First-principles data

Within r²SCAN, FeSi-type PtAl (at 6 GPa) is found to have a volume of 14.1 Å³/atom.
Within SevenNet-l3i5+D3(BJ) (machine-learned potential), triclinic SiGeO₄ (space group P1) is found to have a volume of 15.5 Å³/atom.
monoclinic Ga₃AlN₄ (space group Pm) was studied in GFN1-xTB (tight binding), where its volume equals 12.8 Å³/atom.
Within PET-OMat-S (machine-learned potential), Ba2FeNbO6 (space group P4/mmm) (P4/mmm order with 67% unlike pairs) is found to have a volume of 14.0 Å³/atom.
Within PBEsol, Co4GeSi3 (space group R3) is found to have a volume of 10.9 Å³/atom.
Within PBE, monoclinic CoIrAl₅ (space group Cm) is found to have a volume of 14.3 Å³/atom.
Within PET-OMat-S (machine-learned potential), monoclinic Ni₃Cu₄ (space group C2/m) (+0.5% axial strain in the [010] direction) is found to have a volume of 11.3 Å³/atom.
hexagonal MgCd₂S₃ (space group P6₃mc) (-1% (101̄0) biaxial strain) was studied in LDA, where its volume equals 23.6 Å³/atom.
SrC₂-I was studied in r²SCAN, where its volume equals 19.1 Å³/atom. In the lab, it shows a volume of 19.09 Å³/atom (diffraction).
2H-WS₂ (space group P6₃/mmc) was studied in LDA, where its volume equals 17.2 Å³/atom. Measurements on WS2 (P63/mmc) find a volume of 17.68 Å³/atom (diffraction).
Within r2SCAN+rVV10, trigonal W₂SeTe₃ (space group P3m1) is found to have a volume of 24.3 Å³/atom.
tetragonal Sr₂HfRuO₆ (space group P4/mcc) (+2.4% (001) biaxial strain) was studied in MACE-MPA-0 (machine-learned potential), where its volume equals 13.7 Å³/atom.
NbZr2O6 (space group I4/mmm) (+3.6% biaxial strain in the (110) plane) was studied in PBE, where its volume equals 11.6 Å³/atom.
B2 RuAl (space group Pm3̄m) (-3% axial strain in the [001] direction) was studied in LDA, where its volume equals 12.8 Å³/atom. As measured, unstrained RuAl (Pm-3m) has a volume of 13.39 Å³/atom (diffraction).
Within r²SCAN, trigonal CuZnO₂ (space group P3m1) is found to have a volume of 11.5 Å³/atom.
trigonal ScAl₄BN₆ (space group P3m1) (at 3 GPa) was studied in PBEsol, where its volume equals 10.2 Å³/atom.
trigonal WMoN₂ (space group P3̄m1) was studied in PBE, where its volume equals 10.1 Å³/atom.
Within rigid-ion Morse (force field), orthorhombic SrTiO₃ (space group Imma) (-0.8% (001) biaxial strain) (remark: doubtful) is found to have a volume of 11.9 Å³/atom. Experiment gives unstrained SrTiO3 (Pm-3m) a volume of 11.91 Å³/atom (diffraction).
orthorhombic SnSiGe₂ (space group Pmm2) (-3% (010) biaxial strain) was studied in r²SCAN, where its volume equals 23.9 Å³/atom.
orthorhombic Nb₇Mn₃Si₈ (space group Cmmm) was studied in PBE, where its volume equals 15.1 Å³/atom.
Within PBE, cubic Zr₃V₃C (space group Fd3̄m) is found to have a volume of 16.3 Å³/atom.
chalcopyrite CdGeP2 (space group I-42d) was studied in r²SCAN, where its volume equals 22.5 Å³/atom. As measured, CdGeP2 (I-42d) has a volume of 22.15 Å³/atom (diffraction).
Ni4GeSi3 (space group R3) was studied in PBEsol, where its volume equals 11.6 Å³/atom.
Within GFN1-xTB (tight binding), HfZr3S8 (space group P-42m) (at 3 GPa) is found to have a volume of 19.9 Å³/atom.